* herzenbergite (SnS), based on the r²SCAN-rVV10 crystal structure: G₀W₀@r2SCAN theoretical band gap 1.4 eV [experiment: band gap = 1.05 eV (alpha-SnS, orthorhombic Pnma)]
* AlSb: SCAN theoretical band gap 1.4 eV [experiment: band gap = 1.65 eV (indirect)]
* ZnCs2Ge3Se8 (#19): rVV10 theoretical band gap 0.9 eV [experiment: band gap = 2.31 eV (orthorhombic)]
* beta-Na2S2: OFR2 theoretical band gap 1.4 eV
* In2Zn3S6 (#156): HSE06+D3 theoretical band gap 1.0 eV [experiment: optical gap = 2.74 eV (extrapolated as for an indirect gap, at room temperature, by diffuse reflectance, on a powder)]
* Th2Se5 (#60): PBE0 theoretical band gap 2.1 eV
* tetragonal AuCsCl3 perovskite, based on the r²SCAN-rVV10 crystal structure: G₀W₀@r2SCAN theoretical band gap 1.2 eV
* Cd2Re2O7 (Fd-3m): r2SCAN+D3 theoretical band gap 0.0 eV [experiment: band gap = 0 eV (pyrochlore, a metal, no gap)]
* pyrite-type PtSb2 (#205): r2SCAN0 theoretical band gap 0.7 eV [experiment: band gap = 0.1 eV (pyrite, indirect, optical absorption)]
* pyrite-type RhSe2: RPBE theoretical band gap 0.0 eV [experiment: RhSe2 (phase not stated): optical gap = 0.6 eV (300 K, direct)]
* InBa2SbSe5 (#36), based on the r²SCAN-rVV10 crystal structure: HSE theoretical band gap 1.5 eV [experiment: band gap = 1.92 eV (powder)]
* brown phase CuNd2BaO5: B3LYP (remark: 4f levels left out) theoretical band gap 3.5 eV
* K2EuSiSe5 (P21/c): r2SCAN+rVV10 theoretical band gap 0.4 eV [experiment: band gap = 2.0 eV (monoclinic)]
* Cu3MgO6H6Cl2 (#164): B3LYP theoretical band gap 3.6 eV
* ceria (CeO2) (Fm-3m), on the r2SCAN structure: HISS theoretical band gap 4.2 eV [experiment: optical gap = 3.25 eV (from O 2p to Ce 4f states, at an unstated temperature, by diffuse reflectance)]
* alpha-Zn2BaAs2, at the r2SCAN geometry: HISS theoretical band gap 1.0 eV [experiment: Zn2BaAs2 (tetragonal ThCr2Si2-type (beta), I4/mmm): band gap = 0.23 eV (ceramic, four-probe dc conductivity)]
* KInSe2 (C2/c), on the r2SCAN+rVV10 structure: DD-RSH-CAM with spin-orbit coupling theoretical band gap 3.2 eV [experiment: KInSe2 (C2/c): band gap = 2.71 eV (film, UV/visible spectroscopy)]
* alpha-Cs3Sb2Cl9 (P321), on the r2SCAN+rVV10 structure: G₀W₀@r2SCAN theoretical band gap 3.9 eV [experiment: optical gap = 2.96 eV (powder, diffuse reflectance)]
* CdK3B5O10 (#14): BLYP (remark: it relaxed far from the starting structure) theoretical band gap 3.5 eV
* rutile SnO2 (#136): BLYP theoretical band gap 0.4 eV [experiment: band gap = 3.3 eV (powder, diffuse-reflectance absorption edge)]
* marcasite FeTe2 (Pnnm), on the r2SCAN structure: HSE theoretical band gap 1.1 eV [experiment: band gap = 0.92 eV (marcasite, polycrystal, thermal gap, from data above 600 K)]
* SmCsGeSe4 (#19), based on the r²SCAN-rVV10 crystal structure: G₀W₀@r2SCAN (remark: 4f levels left out) theoretical band gap 3.2 eV [experiment: band gap = 2.2 eV]
* Ag2Mo2O7 (P-1): HSE (remark: it relaxed far from the starting structure) theoretical band gap 3.4 eV [experiment: band gap = 2.63 eV (diffuse reflectance)]
* rock-salt CaSe (#225), based on the r²SCAN-rVV10 crystal structure: GLLB-SC theoretical band gap 4.1 eV [experiment: band gap = 3.85 eV]